Simulation summary

crystal & space group & case & experimental value & method & remark & result \\
\hline
rhombohedral MoS₂ & - & two-dimensional (2D) nanosheet, 1 layer & - & HSE06@PBE & doubtful: the step to a band edge, which was taken from another method's bands, may not hold here & computed direct gap E_g,dir 2.445 eV \\
ordered Cd₀.₅Zn₀.₅Se₀.₅Te₀.₅(112̄0) & R3m, rhombohedral & 15.3 Å film & - & GGA-PBE & - & mean nearest-neighbour (NN) spacing 2.556 Å; film thickness measured between the outermost atomic centers 13.52 Å; shortest interatomic distance 2.407 Å \\
zircon-type HfSiO₄(110) & - & 9.4 Å film & - & GGA-PBE & - & mean nearest-neighbour (NN) spacing 1.726 Å; film thickness measured between the outermost atomic centers 8.911 Å; shortest interatomic distance 1.631 Å \\
half-Heusler TaFeSb(110) & - & 10.5 Å film & - & GGA-PBEsol & doubtful: it includes the strain energy of another functional's geometry & specific surface energy 2.35 J m-2 \\
SiO₂ & I4̄, tetragonal & - & SiO2 (P3221): volume = 13.03 Å³/atom (diffraction) & BKS (force field) & doubtful & atomic volume 15.4 Å3/atom \\
WMoSSe3 & P3m1 & neutral Mo interstitial, 24-atom cell, from the pure elements & - & PET-OMat-S (machine-learned potential) & doubtful: it includes the strain energy of another functional's geometry & ΔE_f 2.27 eV \\
ScAl5N6 & R3 & Sn substituting for Sc, 1 in 4 & - & PET-OMat-S (machine-learned potential) & - & energy of substitution 3.87 eV \\
ordered Hf₀.₂₅Zr₀.₅Ti₀.₂₅O₂ & P4̄2m, tetragonal & lanthanum substitutional on zirconium (La_Zr), 1 in 4 & - & HSE06 & - & computed widest gap in the density of states around E_F 4.206 eV; computed gap between the highest occupied and lowest unoccupied levels 0.190 eV; total magnetization of the cell 1 Bohr magnetons; largest single-site spin moment (m_max) 0.288 Bohr magnetons \\
ordered Hf₀.₅Ti₀.₅C(110) & P4/mmm, tetragonal & 8.9 Å film & - & GGA-PBEsol & - & E_vac − E_F 4.11 eV \\
TaZnB4 & Pmmm & Cd substituting for Zn, 1 in 4 & - & GGA-PBE & - & a-axis lattice constant 3.080 Å; length of lattice vector b 3.408 Å; lattice parameter c 5.359 Å; mean dopant-site bond length (CN = 12) 2.513 Å; change in average atomic volume 2.495 % \\
full-Heusler TiCo₂Sn(110) & - & 6.4 Å film & - & r²SCAN & doubtful & E_vac − E_F 4.39 eV \\
InGaO₃ II(101̄0) & - & 5.8 Å film & bulk InGaO3 (β-Ga2O3 type, C2/m): band gap = 3.3 eV (approximate) & GGA-PBEsol & - & computed direct gap E_g,dir 1.389 eV \\